formula	space group	system	experiment	functional	remark	result
NiSbS	P213	-	-	r2SCAN+rVV10	-	magnetic moment per atom 0.0 μB per atom
CaGeO3 wollastonite	P-1	-	formation enthalpy -1280 kJ/mol (298 K, thermochemical tables)	r2SCAN+rVV10	-	formation energy from the elements -2.6 eV/atom
orthorhombic Y3TaO7	#20	-	-	DFT-r2SCAN	-	magnetic moment per atom 0.0 μB per atom
Cs4ThO4	P42/nmc	-	-	DFT-HSE06	-	calculated E_g (direct) 3.82 eV
tetragonal Au4O(SO4)	#81	-	-	DFT-r2SCAN	-	formation energy from the elements -0.4 eV/atom
orthorhombic Sn2OClF	#67	-	-	DFT-HSE06	-	calculated band gap E_g 2.6 eV
orthorhombic LiMg2TcN4	#62	-	-	r2SCAN with independent particles and HSE06's gap, where absorption reaches 1 per μm	-	photon energy at α = 1 × 10⁴ cm⁻¹ 3.08 eV
hexagonal U2Zr3Sn4	#193	-	-	DFT-r2SCAN	-	mean atomic volume 24 A^3/atom
tetragonal LuRu2Si2	#139	-	-	PET-OMat, quasi-harmonic to first order (on a structure that the potential relaxed and DFT didn't)	-	direction-averaged linear CTE at 300 K (MLIP) 8.2 10⁻⁶/K; mean α_L (ML potential, 300–1000 K) 8.8 10⁻⁶/K; Grüneisen γ (300 K, ML potential) 1.73; a-axis CTE at 300 K (MLIP) 4.1 10⁻⁶/K; linear thermal expansion coefficient along the b axis at 300 K from a machine-learned potential 4.1 10⁻⁶/K; MLIP-predicted c-axis CTE at 300 K 16.3 10⁻⁶/K
TaPtTl	F-43m	-	-	DFT-HSE06	-	calculated band gap E_g 1.3 eV
Sr2CuInO3S	P4/nmm	-	band gap 2.29 eV (powder, diffuse reflectance)	DFT-HSE06	-	calculated band gap E_g 2.0 eV
hexagonal CaBeSi	#187	-	-	DFT-PBEsol	-	logarithmic average phonon frequency ω_log 28.6 meV; London magnetic penetration depth of the defect-free crystal 64 nm; intrinsic coherence length ξ_0 1423 nm; product λ⟨ω²⟩ of EPC constant and mean square phonon frequency 555 meV²
LaMgSi2	I41/amd	-	-	DFT-r2SCAN	-	formation energy from the elements -0.6 eV/atom
tetragonal Hg2Cd	#139	-	-	DFT-r2SCAN	-	magnetic moment per atom 0.0 μB per atom
rhombohedral Ca2ZnAl3	#166	wavelength: 555, thickness: 10	-	DFT-PBEsol	-	minimum ħω_p over polarizations 5.62 eV; second-largest principal plasma energy ħω_p as a fraction of the largest 1; reflectance (555 nm) 63 %; plasmonic FOM (−Re ε/Im ε) at 555 nm 0.54; color coordinate L* 83; a* value -4
orthorhombic K2Se3	#36	-	-	r2SCAN+rVV10	-	wavenumber of the lowest optical phonon at the Γ point 52 1/cm; highest phonon frequency at Γ with the non-analytical term correction 253 1/cm
Na3AuO	Pm-3m	-	-	DFT-HSE06	-	calculated E_g (direct) 1.80 eV; mass per unit volume 4.88 g/cm³; energy relative to competing phases 51 meV per atom
hexagonal CsCdF3	#194	-	-	DFT-r2SCAN	-	ε(0) 6
orthorhombic SrAcTl2	#38	-	-	r2SCAN with the coupling to phonons	-	Sommerfeld constant γ from r2SCAN 9.69 mJ/(mol K²)
Fe4O5	Cmcm	-	-	r2SCAN+U	the magnetic order is undecided	magnetic moment per atom 0.0 μB per atom
thoreaulite (SnTa2O6)	-	-	-	DFT-r2SCAN	-	mass per unit volume 8.20 g/cm³; energy relative to competing phases -28 meV per atom; cohesive energy 6.77 eV/atom
ScNbB3	Cmcm	-	-	DFT-r2SCAN	-	mean atomic volume 11 A^3/atom
orthorhombic KCu2VS4	#40	-	-	DFT-HSE06	-	calculated band gap E_g 2.1 eV
monoclinic CsSbSe2	#14	-	volume 35.65 Å³/atom (diffraction)	r2SCAN+rVV10	-	mean atomic volume 38 A^3/atom
rhombohedral AgCuTeBr6	#146	-	-	r2SCAN+D4	-	magnetic moment per atom 0.0 μB per atom
tetragonal Ta4IrSi3	#140	-	-	a learned potential, which relaxed it where DFT didn't	-	V (MLIP-relaxed) 15.30 A^3/atom; formation energy E_f from a purely MLIP-based relaxation -0.645 eV/atom; distance to the convex hull for the structure optimised solely with a machine-learnt potential 74 meV per atom
cubic Ba4Ge	#221	-	-	DFT-r2SCAN	-	mean atomic volume 59 A^3/atom
rhombohedral TlICl2	#166	-	-	r2SCAN, of the electrons alone	-	Δn 0.503; index of refraction (n) 2.158
trigonal HgAs2O6	#162	-	-	a calculation of effective masses (r2SCAN on HSE06's structure, without spin-orbit coupling)	-	⟨m_h*⟩ (r²SCAN) 1.05 m_e; DOS effective mass of electrons m_de 0.23 m_e; m*_e along the lightest axis 0.24 m_e; maximum directional electron effective mass 0.24 m_e; energy separation to the next conduction band at the CBM 4.21 eV; hole DOS mass 6.96 m_e
orthorhombic CaPdAl	#63	-	-	DFT-r2SCAN	-	mass per unit volume 4.66 g/cm³; energy relative to competing phases 21 meV per atom; cohesive energy 3.99 eV/atom; total DOS at the Fermi energy 0.42 per eV per atom
orthorhombic CsInSiS4	#23	-	-	DFT-r2SCAN	-	calculated E_g (direct) 3.47 eV
tetragonal ThPd2	#139	-	-	DFT-PBE	-	formation energy from the elements -0.9 eV/atom